Simulation summary

DFT-r2SCAN predicts that rhombohedral Cl6CsSb (R-3) (remark: without LO-TO splitting) has a top optical phonon of 323 cm⁻¹. DFT (LDA) gives hexagonal Al5Mn (P-62m) (+1.5% (0001) biaxial strain, out-of-plane dimension fixed) (remark: without LO-TO splitting) a top optical phonon of 412 cm⁻¹. In the lab, InO4V (Cmcm) shows a highest zone-centre phonon of 918 cm⁻¹ (Raman). DFT-r2SCAN predicts that InO4V-I (remark: without LO-TO splitting) has a top optical phonon of 975 cm⁻¹. DFT-HSE06 predicts that tetragonal PbS4Sr3 (P4/mmm) (constrained to the BaSr3S4 lattice) (remark: without LO-TO splitting) has a top optical phonon of 233 cm⁻¹. BEEF-vdW gives tetragonal AgNaTe (P4/nmm) (remark: without LO-TO splitting) a top optical phonon of 165 cm⁻¹. Experimentally, BaO (Fm-3m) has a highest zone-centre phonon of 146 cm⁻¹ (infrared TO mode). DFT-r2SCAN predicts that cubic BaO (F-43m) (remark: without LO-TO splitting) has a top optical phonon of 263 cm⁻¹. DFT-PBEsol gives hexagonal Al2CuNi (P-6m2) (remark: without LO-TO splitting) a top optical phonon of 349 cm⁻¹. SevenNet-0 (machine-learned potential) gives tetragonal LaRhSi (P4/nmm) (remark: without LO-TO splitting) a top optical phonon of 299 cm⁻¹. PET-MAD-S 1.6 (machine-learned potential) predicts that tetragonal HfRuZr4 (P4/mmm) (remark: without LO-TO splitting) has a top optical phonon of 212 cm⁻¹. LDA+SOC gives trigonal LiNaS4Ta2 (P-3m1) (-1.5% (0001) biaxial strain, out-of-plane dimension fixed) (remark: without LO-TO splitting) a top optical phonon of 454 cm⁻¹. DFT-PBEsol predicts that La2InGe (Fm-3m) (remark: without LO-TO splitting) has a top optical phonon of 122 cm⁻¹. SevenNet-0 (machine-learned potential) predicts that cubic LaPd2 (Fd-3m) (remark: without LO-TO splitting) has a top optical phonon of 223 cm⁻¹. MACE-MPA-0 (machine-learned potential) predicts that tetragonal CaLaRu2Sn2 (P4mm) (+4.5% (001) biaxial strain) (remark: without LO-TO splitting) has a top optical phonon of 160 cm⁻¹. rVV10 predicts that 3R-NbSe2 (R3m) (ε_[11-20] = -1.5%, uniaxial) (remark: without LO-TO splitting) has a top optical phonon of 268 cm⁻¹. GFN1-xTB (tight binding) gives Bi3AsTe6 (R3m) (remark: without LO-TO splitting) a top optical phonon of 214 cm⁻¹. MACE-MPA-0 (machine-learned potential) predicts that Na2TiCrTe4 (P2/m) (remark: without LO-TO splitting) has a top optical phonon of 201 cm⁻¹. DFT-r2SCAN predicts that trigonal KSe2Y (P-3m1) (remark: without LO-TO splitting) has a top optical phonon of 221 cm⁻¹. PET-MAD-S 1.6 (machine-learned potential) gives SnGePb6 (P3m1) (remark: without LO-TO splitting) a top optical phonon of 174 cm⁻¹. DFT-HSE06 gives Na2BaPtO4 (I-4m2) (remark: without LO-TO splitting) a top optical phonon of 735 cm⁻¹. DFT-PBEsol predicts that HfZrMoN3 (P63mc) (remark: without LO-TO splitting) has a top optical phonon of 628 cm⁻¹. PET-OMat-S (machine-learned potential) predicts that rhombohedral F6NiSc (R-3) (remark: without LO-TO splitting) has a top optical phonon of 638 cm⁻¹. HSE06+D3 gives monoclinic ordered MgBr0.5I1.5 (Pm) (ε_[010] = -1.5%, uniaxial) (remark: without LO-TO splitting) a top optical phonon of 278 cm⁻¹. DFT-PBEsol gives NbIrCuPt (Pmmm) (remark: without LO-TO splitting) a top optical phonon of 207 cm⁻¹. MEAM (force field) predicts that MnCo (Pmma) (+0.5% biaxial strain in the (001) plane) (remark: without LO-TO splitting) has a top optical phonon of 249 cm⁻¹. DFT-r2SCAN gives hexagonal AgBaP (P-6m2) (remark: without LO-TO splitting) a top optical phonon of 216 cm⁻¹. DFT-HSE06 predicts that cubic F6Ga2MoNa (Fm-3m) (remark: without LO-TO splitting) has a top optical phonon of 550 cm⁻¹. DFT-HSE06 gives rhombohedral Al3As5BGa (R3m) (-2.25% (0001) biaxial strain) (remark: without LO-TO splitting) a top optical phonon of 657 cm⁻¹. PET-OMat-S (machine-learned potential) predicts that rhombohedral HgSSe4Zn4 (R3m) (remark: without LO-TO splitting) has a top optical phonon of 299 cm⁻¹. DFT-PBEsol predicts that hexagonal CTi6Zn2 (P-62m) (remark: without LO-TO splitting) has a top optical phonon of 598 cm⁻¹. HISS gives rhombohedral Ba2LaO6Ru (R-3) (-0.75% (0001) biaxial strain) (remark: not the ground state; without LO-TO splitting) a top optical phonon of 802 cm⁻¹. PET-MAD-S 1.6 (machine-learned potential) predicts that LiPbF3 (R3m) (remark: without LO-TO splitting) has a top optical phonon of 416 cm⁻¹. DFT-PBEsol gives rhombohedral AlB3GaN5 (R3m) (-0.75% (0001) biaxial strain) (remark: without LO-TO splitting) a top optical phonon of 1221 cm⁻¹.